DFT results

Compound & Space group & Case & Method & Remark & Computed band gap E$_{g}$ [eV] & expt. \\
\hline
MgMnTe2 & P3m1 & on the lattice of MgZnTe2 & PBE0 & - & 2.9 & - \\
As$_{2}$GaAlN$_{4}$ & P3m1 & - & HSEsol & doubtful: the step to a band edge, which was taken from another method's bands, may not hold here & 0.6 & - \\
HfSiC$_{2}$ & P3m1 & (11$\bar{2}$0) biaxial strain, ε = -1.5% & HSE06 & - & 1.5 & - \\
NbSiC$_{2}$ & P3m1 & at p = 8 GPa & LDA & - & 0.0 & - \\
Sn$_{3}$Nb$_{3}$C$_{4}$Ge$_{2}$ & P3m1 & - & rev-vdW-DF2 & - & 0.0 & - \\
MgZnCl$_{4}$ & Cmmm & - & PBEsol+D3(BJ) & - & 3.4 & - \\
PdTe2 & P-3m1 & - & HSEsol & - & 0.0 & band gap = 0 eV (C6, a metal, no gap) \\
MgCd$_{2}$O$_{3}$ & P$\bar{3}$m1 & (0001) biaxial strain, ε = -1% & PBEsol & - & 0.6 & - \\
ZrTiS2Se2 & P3m1 & -4.5% biaxial strain in the (0001) plane & PBE+D3(BJ) & - & 0.0 & - \\
Zn3WN4 & Pm & - & HSE06@PBE & - & 1.7 & Zn3WN4 (Pmn21): band gap = 4.0 eV (powder, diffuse reflectance) \\
2H-CuAlO$_{2}$ & - & at p = 5 GPa & GLLB-SC & - & 3.5 & - \\
rock-salt PbSe & Fm-3m & - & PBEsol & - & 0.3 & band gap = 0.28 eV (direct) \\